PbLi2F6 (space group R-3, rhombohedral) was studied in HSE, where its calculated least direct gap equals 5.29 eV.

LaRh2Ga2 (space group P4/nmm) was studied in r²SCAN, where its density equals 8.54 g/cm³, its energy above competing phases equals 12 meV/atom, its cohesive energy equals 4.99 eV/atom and its states at Fermi level equals 0.46 per eV per atom.

Within r2SCAN+rVV10, PbPt2Ac (space group Imma, orthorhombic) is found to have a net magnetic moment of 0.00 μB/atom.

Within GGA-PBE, the BiZrLa(001) surface (space group P4/nmm, tetragonal) is found to have a work function of 2.19 eV.

Within HSE, AlInS3 (space group C2/m, monoclinic) is found to have a volume of 21.7 Å³/atom.

h⁺ in Ga2O3 (corundum) at +1% and +1% strain was studied in HSE with exact exchange tuned to Koopmans' condition for each design, where its self-trapping energy equals 0.723 eV, its hopping barrier equals 0.107 eV, its optical depth equals 2.32 eV and its energy left once the hole has gone equals 0.000 eV.

The (001) surface of Th2BiSb3 (space group P-4m2) was studied in r2SCAN+rVV10, where its surface energy equals 0.82 J/m2.

Within VASP (PBE, initial state), the NC-Si-NH-Si(O)-H dimer configuration (ε = −1%) is found to have a N 1s shift of -0.29 eV and a Si 2p shift of the left atom of 0.67 eV.

Within HSE06+D3, ordered AlTe0.5Se0.5 (space group P-3m1, trigonal) is found to have a net magnetic moment of 0.00 μB/atom.

Within r²SCAN, Sr3PO4N (space group P63mc) is found to have a density of 4.64 g/cm³, an energy above competing phases of 134 meV/atom and a cohesive energy of 5.35 eV/atom.

Within r2SCAN+rVV10, Be3BaO4 (space group P-62c, hexagonal) is found to have a calculated band gap of 4.68 eV.

ordered Mg0.5Zn0.5O (space group P3_121, trigonal) was studied in r2SCAN+rVV10, where its formation energy equals -2.31 eV/atom.

Within r²SCAN, NbZr11K2Te8 (space group Amm2, orthorhombic) is found to have a volume of 26.2 Å³/atom.

Within r²SCAN, beta-Li3PO4 (space group Pmn2_1, orthorhombic) is found to have an electronic permittivity by r2SCAN of 2.44.

FeBrCl (space group Pmm2, orthorhombic) was studied in r2SCAN+rVV10, where its density equals 3.61 g/cm³, its energy above competing phases equals 69 meV/atom and its cohesive energy equals 3.43 eV/atom.

Within r2SCAN+rVV10, BiInAu3 (space group Pm, monoclinic) is found to have a density of 14.26 g/cm³, an energy above competing phases of 42 meV/atom, a cohesive energy of 3.40 eV/atom and a states at Fermi level of 0.29 per eV per atom.

Within r2SCAN+rVV10, PbCsOF (space group P4/nmm, tetragonal) is found to have a density of 5.57 g/cm³, an energy above competing phases of 83 meV/atom and a cohesive energy of 3.92 eV/atom.

Within VASP (PBEsol), P-doped ZnTe (10^17 cm⁻³) grown at 700 °C with an anion share of 0.4 (remark: in holes, at the solubility limit) is found to have a log10 of the doping limit per cm³ of 19.78.

Within r²SCAN, NC|Si4|H at −0.48% strain with 25×10¹² holes per cm² is found to have a Stark shift of the gap of -1 meV, a gate voltage of -6.00 V and a capacitance-equivalent thickness of 1.68 nm.

Measurements on SnSb2Te4 (R-3m) find a volume of 31.94 Å³/atom (diffraction). Within r2SCAN+rVV10, SnSb2Te4 (space group R-3m, rhombohedral) is found to have a volume of 32.5 Å³/atom.

Within r²SCAN, ScLiO2 (space group I4_1/amd, tetragonal) is found to have a volume of 10.1 Å³/atom.

Measurements on MgSO4 (Cmcm) find a formation enthalpy of -2.2195 eV/atom (298 K). Within r²SCAN, MgSO4 (space group Cmcm) is found to have a formation energy of -2.12 eV/atom.

Within evGW0 from r2SCAN, ordered Mg0.8Zn0.2O (space group I4/m, tetragonal) is found to have a least direct gap by evGW0 of 7.25 eV.

Experiment gives RhBiTe (pyrite type) a density of 10.61 g/cm³ (298 K, X-ray density). Within r²SCAN, RhBiTe (space group P2_13, cubic) is found to have a density of 10.31 g/cm³, an energy above competing phases of -73 meV/atom and a cohesive energy of 3.75 eV/atom.